First-principles data

* Y2ScInN4 (P4mm), (110) surface, 11.9 Å film: SCAN ionization energy 3.63 eV
* Ga2 S1 Se1, free-standing 2D crystal: PBE+D4 ionization energy 6.00 eV
* Mg$_2$Zn$_3$Te$_5$ (magnesium zinc telluride) (Imm2, No. 44), (100)-oriented surface, 8.8 Å slab: DFT (PBEsol) ionization energy 5.46 eV
* beta-BaZn$_2$As$_2$ (101), 3.9 Å slab: DFT (r2SCAN) ionization energy 4.12 eV
* InGa$_3$As$_4$ (indium gallium arsenide) (Cm, No. 8), (010)-oriented surface, 10.4 Å slab: DFT (PBEsol) ionization energy 5.00 eV
* Al4 As1 P3 (11$\bar{2}$0) (R3m, No. 160), 7.9 Å slab: DFT (PBE) ionization energy 5.63 eV
* 2H-Ge (10$\bar{1}$0), slab thickness 10.4 Å, H-passivated: DFT (PBEsol) ionization energy 4.27 eV
* β-Si$_3$N$_4$ (0001), 5.8 Å slab: SCAN ionization energy 6.45 eV
* Pb2 S1 Te1 (11$\bar{2}$0) (R$\bar{3}$m, No. 166), 8.7 Å slab: DFT (r2SCAN) ionization energy 4.85 eV
* Ge1 Si1 Sn1 (11$\bar{2}$0) (P3m1, No. 156), slab thickness 6.2 Å, H-passivated: vdW-DF-cx ionization energy 4.63 eV
* MgTe (magnesium telluride) (F$\bar{4}$3m, No. 216), (110)-oriented surface, 6.9 Å slab: hybrid DFT (HSE06) ionization energy 6.24 eV
* P2 Se3 (P2$_1$/c, No. 14), free-standing 2D crystal, 2-layer slab: r²SCAN+D3(BJ) ionization energy 5.52 eV
* Bi$_2$O$_3$ (bismuth oxide) (R$\bar{3}$c, No. 167), (0001)-oriented surface, 9.2 Å slab: PBE+D3(BJ) ionization energy 3.93 eV
* TiGeCSi (P3m1), (11-20) surface, 7.3 Å film: DFT (PBEsol) ionization energy 4.49 eV
* PtTe$_2$ (platinum telluride), free-standing 2D crystal: DFT (PBE) ionization energy 4.77 eV
* rhombohedral GeSe (R3m), sheet, 2 layers: HSE06@PBE (remark: doubtful) ionization energy 4.79 eV; vs experimental value: GeSe (orthorhombic (GeS-type, Pnma)): ionisation energy = 5.47 eV (photoemission)
* Ge4 S1 Se1 Te2, free-standing 2D crystal: DFT (PBEsol) ionization energy 4.18 eV
* 2H-WS$_2$, free-standing 2D crystal, 4-layer slab: HSE06@PBE ionization energy 5.36 eV; vs experimental value: WS2 (R3m): ionisation energy = 5.74 eV (film, 1 layer)
* Ag$_3$AuS$_2$ (silver gold sulfide) (R32, No. 155), (0001)-oriented surface, 8.2 Å slab: DFT (LDA) ionization energy 6.24 eV
* rock-salt RbF (Fm-3m), (001) surface, 5.7 Å film: DFT (PBE) ionization energy 5.62 eV
* hexagonal La2O3 (P-3m1), (001) surface, 18.1 Å film: vdW-DF-cx ionization energy 5.43 eV
* Ta$_2$O$_5$ (tantalum oxide) (Cmmm, No. 65), (010)-oriented surface, 13.0 Å slab: DFT (r2SCAN) ionization energy 5.87 eV
* Ag$_2$Se (silver selenide) (Cmcm, No. 63), (010)-oriented surface, 7.8 Å slab: DFT (PBE) ionization energy 5.14 eV
* GeSiO4 (P21), (001) surface, 21.1 Å film: DFT (LDA) ionization energy 8.19 eV
* Ge1 Sb1 Te4 Y1, neutral antisite Sb on the Y sublattice in a sheet, 28-atom host supercell: DFT (r2SCAN) (remark: doubtful) ionization energy 3.95 eV
* zinc-blende SiGe (F-43m), (110) surface, 6.0 Å film, hydrogen-capped: DFT (r2SCAN) ionization energy 4.88 eV
* Cl1 Cu1 Ga1 P1 (11$\bar{2}$0) (R3m, No. 160), 7.7 Å slab: revPBE+D3(BJ) ionization energy 5.13 eV
* Ca1 Hf1 O2 Te1 (100) (I4mm, No. 107), 3.8 Å slab: HSEsol ionization energy 4.87 eV
* WMoSe$_4$ (tungsten molybdenum selenide) (Pmma, No. 51), free-standing 2D crystal, 2-layer slab: DFT (PBE) ionization energy 5.03 eV
* CdMnS2 (Pmn21), (100) surface, 4.1 Å film: DFT (PBE) ionization energy 5.10 eV
* MgZnTe$_2$ (magnesium zinc telluride) (Pmc2$_1$, No. 26), (110)-oriented surface, 7.8 Å slab: DFT (LDA) ionization energy 5.77 eV
* S3 Se1 W2 (Pmc2$_1$, No. 26), free-standing 2D crystal, 2-layer slab: optB88-vdW (remark: doubtful) ionization energy 5.70 eV